HSE predicts that three-coordinated O vacancy next to Nb and Si dopants in HfO2 (Δμ(O) = −3 eV) (remark: Fermi level 2 eV below the conduction edge) has a defect formation energy of 4.81 eV.
DD-RSH-CAM with spin-orbit coupling predicts that SrAl2Se4 in Cccm has a calculated VBM–CBM gap of 4.71 eV.
HSE predicts that Na3ScBr6 in R3 has a calculated VBM–CBM gap of 4.70 eV.
r²SCAN predicts that Ba3Ir2Ga2 (100) in C2/m has a γ_surf of 0.27 J m-2.
VASP (PBEsol with hybrid band edges) predicts that GaAs, doped with 10^19 cm⁻³ Be, grown at 1000 °C with anion share 0.58 and 10^0 bar of hydrogen has a log10 of the free hole concentration p in cm⁻³ of 19.00, a log₁₀ of the concentration of compensating charges in cm⁻³ of 16.41, a log₁₀ solid solubility (cm⁻³) of 20.53 and a solute supersaturation Δμ of -0.724 eV.
r²SCAN predicts that Na3NO4 in P-421c has a net magnetization of 0.00 μ_B/atom.
r²SCAN+rVV10 predicts that In3SnBr5 in P-1 has a formation energy per atom of -0.74 eV atom⁻¹.
r²SCAN gives NdPO4 in C222 a formation energy per atom of -3.21 eV atom⁻¹. As measured, NdPO4 (monazite, P21/c) has a formation enthalpy of -1965 kJ/mol (powder, 298.15 K, high temperature drop solution calorimetry).
PBEsol interface line-up with HSE06 oxide band edges gives NbN on 1.8 nm HfO2 and 1 nm SiO2, cap plane with 1 Sr, oxygen plane with 3 N, second plane with 2 vacant a Φ_m,eff of 4.71 eV.
r²SCAN+rVV10 predicts that Cs2Sn2O3 in Pmn21 has a calculated monolayer E_g,dir − E_g of 0.00 eV, a monolayer ionization potential of 3.60 eV, a vacuum potential step across an isolated monolayer of 0.00 eV, a calculated bulk-to-monolayer band-gap widening of 0.21 eV and a net magnetic moment per unit area of a freestanding monolayer of 0 μB per nm².
GGA-PBEsol predicts that CaThSc2Si2 in P4/nmm has a calculated density of 4.95 g cm⁻³ and a DOS(E_F) of 0.82 per eV per atom.
G₀W₀@r²SCAN predicts that RbScS2 in R-3m (start: r²SCAN) has a lowest direct QP gap from one-shot GW starting from r2SCAN of 4.38 eV and a r2SCAN-based G0W0 direct–fundamental gap difference of 0.92 eV.
r²SCAN predicts that PbLaSnF7 in Cm has a calculated density of 6.30 g cm⁻³ and a ΔE vs. competing phases of 47 meV/atom.
r²SCAN predicts that CsRbSn2I5Cl in Pmc21 has a calculated density of 4.25 g cm⁻³, a ΔE vs. competing phases of 14 meV/atom and an E_coh of 2.69 eV atom⁻¹.
r²SCAN predicts that the (001) surface of CaLaRh2Ge2 in P4/nmm has a workfunction of 2.28 eV.
r²SCAN gives Ba5Al4HfO13 in P63/mmc a net magnetization of 0.00 μ_B/atom.
Our DFT code (PBE) gives Ti on 3-plane MgS on Si(110) a Φ_Bn of 1.01 eV, an ideal work of adhesion of 1.31 J m-2 and a pinning parameter S of 0.16.
r²SCAN predicts that PtAl3 in P63/mmc has an atomic volume of 15.8 Å³ per atom.
r²SCAN predicts that ZrW2 (100) in Fd-3m has a γ_surf of 3.34 J m-2.
r²SCAN gives KHo(CO3)2 in C2/c a formation energy per atom of -2.34 eV atom⁻¹.
r²SCAN gives Zr3Nb2Ge3 in P63/mcm a calculated density of 7.56 g cm⁻³, a ΔE vs. competing phases of 19 meV/atom, an E_coh of 6.00 eV atom⁻¹ and a DOS(E_F) of 0.56 per eV per atom.
r²SCAN predicts that Li2Al3TaO8 in R-3m has a calculated density of 4.92 g cm⁻³, a ΔE vs. competing phases of 82 meV/atom and an E_coh of 6.20 eV atom⁻¹.
HSE06+D3 predicts that HgGa2S4 in I-4 has a net magnetization of 0.00 μ_B/atom.
r²SCAN gives Sc2MgZrAs4 in Cmmm a formation energy per atom of -1.28 eV atom⁻¹.